First-principles data

[GFN1-xTB (tight binding)] SnSi5Ge5C [Pm, monoclinic], +2% uniaxial strain along [100]: density of electronic states g(E) within roughly 0.4 eV on either side of the Fermi level = 0.153 states/eV per atom, energy difference ΔE with respect to the unstrained lattice = 2.386 meV per atom, uniaxial stress (tension positive) = 1.776 GPa
[PBEsol] SrYMg4 [P6_3mc, hexagonal], on the lattice of SrCaMg4 (remark: doubtful): density of electronic states g(E) within roughly 0.4 eV on either side of the Fermi level = 0.948 states/eV per atom
[LDA (VWN)] AgCu2Al [P3m1], at 7.5 GPa: density of electronic states g(E) within roughly 0.4 eV on either side of the Fermi level = 0.253 states/eV per atom
[r2SCAN] WMo2ReS8 [P-6m2, hexagonal], +2.4% biaxial strain in the (0001) plane: density of electronic states g(E) within roughly 0.4 eV on either side of the Fermi level = 0.256 states/eV per atom
[r2SCAN] Hf2ZrTaO8 [Amm2, orthorhombic] (remark: doubtful): density of electronic states g(E) within roughly 0.4 eV on either side of the Fermi level = 0.321 states/eV per atom
[PBEsol] NbMoN2 [P-3m1, trigonal], on the lattice of VMoN2: density of electronic states g(E) within roughly 0.4 eV on either side of the Fermi level = 0.365 states/eV per atom
[r2SCAN] Hf3CN2 [C2/m], -1% biaxial strain in the (001) plane: density of electronic states g(E) within roughly 0.4 eV on either side of the Fermi level = 0.238 states/eV per atom, energy difference ΔE with respect to the unstrained lattice = 5.018 meV per atom, avg. in-plane stress (+ = tension) = -6.766 GPa
[PBE] W2SO9 [Cmmm, orthorhombic], at 3 GPa: density of electronic states g(E) within roughly 0.4 eV on either side of the Fermi level = 0.137 states/eV per atom
[PBE] IrTe2 [Pa-3], -1.5% uniaxial strain along [111]: density of electronic states g(E) within roughly 0.4 eV on either side of the Fermi level = 0.666 states/eV per atom, energy difference ΔE with respect to the unstrained lattice = 2.074 meV per atom, uniaxial stress (tension positive) = -1.896 GPa
[PBE+D3(BJ)] TiMoSe4 [P-3m1, trigonal]: density of electronic states g(E) within roughly 0.4 eV on either side of the Fermi level = 0.276 states/eV per atom
[PBEsol] TaNb3V2N6 [P3m1], +1.5% biaxial strain in the (0001) plane, other dimensions held: density of electronic states g(E) within roughly 0.4 eV on either side of the Fermi level = 0.190 states/eV per atom
[r2SCAN] Ti3V3Al2C4 [P-3m1, trigonal]: density of electronic states g(E) within roughly 0.4 eV on either side of the Fermi level = 0.380 states/eV per atom
[PBE+D3(BJ)] VReS2Te2 [Pm, monoclinic], on the lattice of MoReS2Te2: density of electronic states g(E) within roughly 0.4 eV on either side of the Fermi level = 0.551 states/eV per atom
[r2SCAN] Pd3Co3GeSi2 [P-6, hexagonal], spins ferromagnetic: density of electronic states g(E) within roughly 0.4 eV on either side of the Fermi level = 0.459 states/eV per atom, spin polarization near the Fermi level = -52.54 %, largest atomic spin magnetic moment = 1.271 Bohr magnetons
[LDA] CsMn2P2 [I4/mmm, tetragonal], spins alternating (001) planes: density of electronic states g(E) within roughly 0.4 eV on either side of the Fermi level = 0.646 states/eV per atom, largest atomic spin magnetic moment = 1.989 Bohr magnetons; vs observed: CsMn2P2 (I4/mmm): ordered moment = 2.94 μB (for Mn, 3.5 K, neutron powder diffraction)
[PBEsol] ordered W0.75Mo0.25STe [Pm, monoclinic], +2% uniaxial strain along [010]: density of electronic states g(E) within roughly 0.4 eV on either side of the Fermi level = 0.320 states/eV per atom